{"compound": "Ti6C3N2", "space_group": "C2/m", "method": "vdW-DF", "remark": "doubtful: it includes the strain energy of another functional's geometry", "formation energy [eV per atom]": -1.36}
{"compound": "O8Ti3V", "space_group": "Pm", "method": "MS1", "remark": "doubtful: it includes the strain energy of another functional's geometry", "formation energy [eV per atom]": -3.00}
{"compound": "lead molybdate", "space_group": "I4_1/amd", "method": "LDA", "remark": "doubtful: it includes the strain energy of another functional's geometry", "formation energy [eV per atom]": -2.02, "observed": "PbMoO4 (I41/a): formation enthalpy = -1060 kJ/mol (solution calorimetry)"}
{"compound": "stannite Cu2CdSnS4", "space_group": "I-42m", "method": "vdW-DF3-opt2", "formation energy [eV per atom]": -0.50}